Calculated properties

Within HSE06, Pb incorporated on the In sublattice in MnRh₂In (space group #225) (1 in 8) (remark: not the ground state) is found to have a ΔE_sub of 0.39 eV. Within r2SCAN+rVV10, Pb substituting for Ge in Fe3Ge (space group Pm-3m) (1 in 8) is found to have a D(E) averaged from about 0.4 eV below to about 0.4 eV above EF of 0.462 states/eV per atom, a spin polarisation in the vicinity of the Fermi level of -9.40 %, a net magnetic moment of the simulation cell (spin only) of 62.82 Bohr magnetons and a largest atomic spin magnetic moment of 2.758 Bohr magnetons. Within HSE06, Na4RuH6 (space group R-3c) is found to have a theoretical largest gap near EF of 3.448 eV and a theoretical highest occupied to lowest unoccupied eigenvalue gap of 3.448 eV. Al substituting for Ir in CuNiIrS4 (space group Imma) (1 in 4) was studied in PBEsol+DMFT, where its highest long-lived on-site d-electron moment in the paramagnetic (PM) phase equals 0.128 Bohr magnetons and its largest unscreened (instantaneous) d-shell local moment equals 1.127 Bohr magnetons. Within r2SCAN, BeZnSiGeAs₄ (space group #5) is found to have a cell volume per atom of 20.7 Å^3/atom. Ag incorporated on the Pd sublattice in V₂CoPd (space group #123) (1 in 8) was studied in PBEsol, where its D(E) averaged from about 0.4 eV below to about 0.4 eV above EF equals 1.070 states/eV per atom. La substituting for Sr in SrGeOSe2 (space group P212121) (1 in 8) was studied in HSE06, where its theoretical largest gap near EF equals 1.724 eV, its theoretical highest occupied to lowest unoccupied eigenvalue gap equals 0.875 eV, its net magnetic moment of the simulation cell (spin only) equals 1 Bohr magnetons and its largest atomic spin magnetic moment equals 0.205 Bohr magnetons. In the lab, undoped SrGeOSe2 (P212121) shows a band gap of 3.16 eV (UV-vis diffuse reflectance). Cu₂CdSiS₃Se (space group #8) was studied in HISS, where its theoretical smallest valence-to-conduction band gap at the same k-point equals 2.633 eV and its mh* (harmonic average over directions) equals 0.521 m_0. Zn incorporated on the Hg sublattice in HgO (mercuric oxide) (space group #15) (1 in 18) was studied in r2SCAN+D3(BJ), where its unit cell dimension a equals 6.325 angstrom, its unit cell dimension b equals 3.485 angstrom, its cell parameter along the c axis equals 6.552 angstrom, its average bond length at the dopant site (2 nearest neighbors) equals 1.881 angstrom and its volume change per atom equals -2.487 %. Within PBEsol, PtAgCu₂ (space group #123) is found to have a D(E) averaged from about 0.2 eV below to about 0.2 eV above EF of 0.359 states/eV per atom, an average electron speed at the Fermi level of 7.696 10⁵ m/s, an isotropic shear modulus μ (Hill approximation) of 55.88 GPa, a VRH-averaged elastic modulus E of 151.4 GPa, a single-crystal elastic constant C11 of 258.1 GPa and a single-crystal elastic constant C12 of 116.2 GPa. Within rVV10, a two-dimensional (2D) nanosheet of SbSe₂ (space group #12) (4 layers) is found to have a theoretical VBM–CBM gap of 0.61 eV. Within MACE-MPA-0 (machine-learned potential), V₃WCo₄Ge₄ (space group #6) is found to have an isotropic shear modulus μ (Hill approximation) of 53.55 GPa, a VRH-averaged elastic modulus E of 147.9 GPa, a maximum phonon frequency at Γ (simulation cell) of 294.0 1/cm, an E_mix (ref. VCoGe and WCoGe, both Pnma) of 0.020 meV/atom, a Hill-averaged Poisson ratio of 0.381 and a longitudinal wave velocity of the polycrystalline aggregate of 5.503 km s⁻¹.